Computed values

Calculations on In2NAs (Pmn21) (+2.4% biaxial strain in the (001) plane) with PBE yield a cell volume per atom of 22 Å³ per atom. Calculations on AuCuO (Cmme) with PBE yield a cell volume per atom of 16 Å³ per atom. With MACE-MPA-0+D3(BJ) (machine-learned potential), we obtain for Al4TeSeS2 (P3m1) a cell volume per atom of 25 Å³ per atom. Calculations on HfZrSi2O8 (I-4m2) with PET-OMat-S+D3(BJ) (machine-learned potential) yield a cell volume per atom of 11 Å³ per atom. With PET-OMat-S (machine-learned potential), we obtain for PtCoNi2Ge2Si2 (Pm) (-0.5% biaxial strain in the (010) plane) a cell volume per atom of 14 Å³ per atom. Calculations on InAl2As2Sb (Imm2) with PBEsol yield a cell volume per atom of 26 Å³ per atom. With r2SCAN, we obtain for HfN (P63/mmc) a cell volume per atom of 12 Å³ per atom. In experiments on HfN (Fm-3m), the volume is 11.53 Å³/atom (diffraction). Calculations on aluminum tantalate (AlTaO4) (Cmc2_1) with r2SCAN yield a cell volume per atom of 12 Å³ per atom. Experimentally, AlTaO4 (C2/m) has a volume of 11.73 Å³/atom (diffraction). Calculations on Hf2ZrTaO8 (Pmm2) (+0.5% (001) biaxial strain) with MACE-MPA-0 (machine-learned potential) yield a cell volume per atom of 11 Å³ per atom. Calculations on NaBaZrBiO6 (P4/nmm) (uniaxial [110] strain of -1.5%) with r2SCAN yield a cell volume per atom of 14 Å³ per atom. With PET-MAD-S 1.6+D3(BJ) (machine-learned potential), we obtain for CaZn2P2 (P-3m1) (uniaxial [0001] strain of -1%) a cell volume per atom of 19 Å³ per atom. In experiments on unstrained CaZn2P2 (P-3m1), the volume is 19.31 Å³/atom (diffraction). Calculations on PbSiCSn (P3m1) (at 8 GPa) with LDA yield a cell volume per atom of 18 Å³ per atom. With PBE, we obtain for NaLiNb2O6 (R3) a cell volume per atom of 12 Å³ per atom. With PET-MAD-S 1.6 (machine-learned potential), we obtain for Ti2WMoC4 (C2/m) (+3% (001) biaxial strain) a cell volume per atom of 11 Å³ per atom. Calculations on InGa2As2Sb (P3m1) with PBEsol+D3(BJ) yield a cell volume per atom of 26 Å³ per atom. With PBEsol, we obtain for InBAsSb (Pmm2) a cell volume per atom of 23 Å³ per atom.